DFT results

formula & space group & case & experimental value & functional & volume [Å^3/atom] \\
\hline
monoclinic TaV$_2$CN$_2$ & Cm & - & - & PET-OMat-S (machine-learned potential) & 10 \\
monoclinic Sr$_2$ZnIn$_3$ & Cm & - & - & r2SCAN & 28 \\
trigonal HfV$_3$Al$_2$C$_2$ & P3m1 & - & - & rev-vdW-DF2 & 13 \\
rhombohedral Cd$_4$Hg$_3$S$_6$Se & R3m & under an applied pressure of 2 GPa & - & r2SCAN & 25 \\
1T-palladium ditelluride & - & ε_[0001] = -0.75%, uniaxial & unstrained PdTe2 (P-3m1): volume = 23.90 Å³/atom (113 K, diffraction) & PBEsol & 24 \\
BC8 elemental silicon & - & (110) plane strained biaxially by +1% & unstrained Si (Ia-3): volume = 18.26 Å³/atom (diffraction) & SCC-DFTB (tight binding) & 19 \\
Nb & Fddd & - & Nb (Im-3m): volume = 18.07 Å³/atom (diffraction) & PET-OMAD-S (machine-learned potential) & 18 \\
ZrSSe & Pnma & - & - & r2SCAN & 22 \\
α-copper indium selenide & - & - & volume = 24.30 Å³/atom (293 K, diffraction) & r2SCAN & 25 \\
orthorhombic LiFeF$_4$ & Cmmm & ε_[100] = -0.8%, uniaxial & - & HSE06 & 11 \\
Ta2BeNb3 & R-3m & - & - & mBEEF & 16 \\
monoclinic Na$_4$AuIBrCl & P2/m & - & - & SevenNet-l3i5 (machine-learned potential) & 28 \\